Calculated properties

LaGaSe2 (space group Pmc21) by LMBJ => orientationally averaged effective hole mass (harmonic average) 0.467 m_e
Cs2Te5 (space group C2/m, No. 12) by r²SCAN (remark: doubtful: differences from other cells or methods may come from unequal k-meshes, smearings or other settings) => average linear thermal expansion coefficient at 300 K 32.31 10⁻⁶/K, thermodynamic Grüneisen parameter γ_th at 300 K 1.371
WMoS4 (space group P-6m2), +3% biaxial strain in the (0001) plane by vdW-DF3-opt2 => calculated smallest direct gap 1.214 eV [experiment: unstrained WMoS4 (alloy, P63/mmc): smallest direct gap 1.85 eV (photoluminescence)]
SnGeSi2O8 (space group P2/m) by PET-OMAD-S+D3(BJ) (machine-learned potential) => volume per atom 9 Å³/atom
HfTeH2 (space group Pmn21, No. 31) by MVS => calculated energy band gap 0.2 eV
Ca2La4SrBaO10 (space group I422, No. 97) by r²SCAN (remark: without LO-TO splitting) => top zone-centre optical mode 616 cm-1
KSe8 (space group I4/mmm, No. 139) by r2SCAN+D4 => calculated energy band gap 0.0 eV
AlCu2Y (space group R-3m, No. 166) by HSEsol => electronic DOS in a window of about ±0.2 eV centered on the Fermi energy 0.300 states/eV per atom, mean Fermi velocity ⟨v_F⟩ 7.777 10⁵ m/s
HgAg2SiSe3Te (space group Cm, No. 8) by HSE => volume per atom 27 Å³/atom
NiAu4Ag (space group P4/mmm) by BEEF-vdW => C33 127.5 GPa, C44 46.81 GPa, Voigt-Reuss-Hill Poisson ratio ν_VRH 0.388, polycrystalline longitudinal elastic wave velocity v_l 3.133 km/s, polycrystalline shear wave velocity 1.339 km/s, Debye temperature from elastic constants 174.1 K
V3HfCN3 (space group Amm2, No. 38) by PBEsol+DMFT => largest screened d-shell local moment in the paramagnetic phase 0.310 μB, maximum instantaneous local moment of a d shell 1.774 μB, quasiparticle mass enhancement 1/Z 1.430
SnCeO4 (space group P4/mmm, No. 123), superlattice, 1/1 stacking by DFT-LDA => volume per atom 12 Å³/atom
TiCoSi (space group P63mc) by HSE => enthalpy of formation -0.6 eV per atom
LuSc2Ga2N5 (space group R-3m) by r2SCAN+D3(BJ) => enthalpy of formation -1.4 eV per atom
ZnCu2Au (space group I4/mmm, No. 139) by PET-OMAD-S (machine-learned potential) => C44 49.37 GPa, Voigt-Reuss-Hill Poisson ratio ν_VRH 0.379, polycrystalline longitudinal elastic wave velocity v_l 3.944 km/s, polycrystalline shear wave velocity 1.739 km/s, Debye temperature from elastic constants 246.7 K
VHf2S3Se3 (space group P3m1, No. 156) by PBEsol+DMFT => largest screened d-shell local moment in the paramagnetic phase 1.312 μB, maximum instantaneous local moment of a d shell 2.067 μB, quasiparticle mass enhancement 1/Z 2.227